{"formula": "Mg4La6GaSn", "sg": "Cmmm", "case": "2 + 2 superlattice", "xc": "DFT-r2SCAN", "mean atomic volume [Å^3/atom]": 30.5}
{"formula": "Mn₂Cu₅Ni₅", "sg": "Pmm2", "case": "superlattice, 1/1 stacking", "xc": "DFT-PBEsol", "remark": "not the ground state", "mean atomic volume [Å^3/atom]": 11.1}
{"formula": "ordered Hf₀.₅Ti₀.₅Ir", "sg": "P4/mmm", "case": "superlattice, 1/1 stacking", "xc": "DFT-PBEsol", "mean atomic volume [Å^3/atom]": 15.8}
{"formula": "Nb₂NiPt", "sg": "Pmm2", "case": "superlattice, 1/1 stacking", "xc": "PET-OMat-S (machine-learned potential)", "mean atomic volume [Å^3/atom]": 15.6}
{"formula": "LaAuCuGaSn", "sg": "P4/nmm", "case": "1 + 1 superlattice", "xc": "PET-OMat-S (machine-learned potential)", "mean atomic volume [Å^3/atom]": 21.5}
{"formula": "Pd₂Pt₂NiCu₃", "sg": "P4/mmm", "case": "superlattice, 2/2 stacking", "xc": "DFT-PBEsol", "mean atomic volume [Å^3/atom]": 13.0}
{"formula": "Ca3SiO", "sg": "Pm-3m", "xc": "SevenNet-0+D3(BJ) (machine-learned potential)", "mean atomic volume [Å^3/atom]": 20.2, "experimental value": "Ca3SiO (Pnma): volume 20.98 Å³/atom (diffraction)"}
{"formula": "NpAlGa", "sg": "P6/mmm", "case": "superlattice, 2/2 stacking", "xc": "MACE-MPA-0 (machine-learned potential)", "mean atomic volume [Å^3/atom]": 18.9}
{"formula": "NbPtSi", "sg": "Pnma", "xc": "PET-OMat-S (machine-learned potential)", "mean atomic volume [Å^3/atom]": 15.4, "experimental value": "volume 15.00 Å³/atom (diffraction)"}
{"formula": "Ag4SiGeS2Te4", "sg": "Cm", "case": "1 + 1 superlattice", "xc": "PET-OMat-S (machine-learned potential)", "mean atomic volume [Å^3/atom]": 28.2}
{"formula": "K₄Sn₂Ge₂As₂SbP", "sg": "Pm", "case": "superlattice, 2/2 stacking", "xc": "DFT-r2SCAN", "mean atomic volume [Å^3/atom]": 30.2}
{"formula": "Ti2Cu5Ni5", "sg": "Pmmm", "case": "1 + 1 superlattice", "xc": "DFT-r2SCAN", "mean atomic volume [Å^3/atom]": 11.6}
{"formula": "V₄Mo₂MnFe", "sg": "Pmm2", "xc": "DFT-HSE06", "mean atomic volume [Å^3/atom]": 12.8}
{"formula": "1T-TaS2", "sg": "P-3m1", "xc": "r²SCAN+D3(BJ)", "mean atomic volume [Å^3/atom]": 19.3, "experimental value": "TaS2 (Fmm2): volume 35.06 Å³/atom (diffraction)"}
{"formula": "MoWAg₂CuAl₃", "sg": "Pm", "case": "superlattice, 2/2 stacking", "xc": "DFT-PBEsol", "mean atomic volume [Å^3/atom]": 15.0}
{"formula": "CuInSeS", "sg": "Pm", "case": "2 + 2 superlattice", "xc": "DFT-r2SCAN", "mean atomic volume [Å^3/atom]": 22.8}
{"formula": "MnNbCo₄", "sg": "Pmma", "case": "superlattice, 2/2 stacking", "xc": "DFT-PBEsol", "mean atomic volume [Å^3/atom]": 11.8}
{"formula": "rock-salt PbSe", "sg": "Fm-3m", "xc": "PET-MAD-S 1.6 (machine-learned potential)", "mean atomic volume [Å^3/atom]": 29.6, "experimental value": "volume 28.71 Å³/atom (diffraction)"}
{"formula": "In₈TeSeS₂", "sg": "Pmm2", "case": "superlattice, 1/1 stacking", "xc": "HSE12s", "mean atomic volume [Å^3/atom]": 27.0}
{"formula": "1T-CrTe2", "sg": "P-3m1", "xc": "DFT (LDA)", "mean atomic volume [Å^3/atom]": 23.2}
{"formula": "LaYFe2C4", "sg": "P1", "case": "1 + 1 superlattice", "xc": "DFT-r2SCAN", "remark": "doubtful", "mean atomic volume [Å^3/atom]": 13.1}
{"formula": "Ni₄InSb", "sg": "F-43m", "xc": "MACE-MPA-0 (machine-learned potential)", "mean atomic volume [Å^3/atom]": 14.5}
{"formula": "C15 Laves phase TaV₂", "xc": "DFT-HSE06", "mean atomic volume [Å^3/atom]": 14.8, "experimental value": "volume 15.29 Å³/atom (diffraction)"}
{"formula": "AgGa₃As₂Se₂", "sg": "P-4m2", "xc": "DFT-HSE06", "mean atomic volume [Å^3/atom]": 24.0}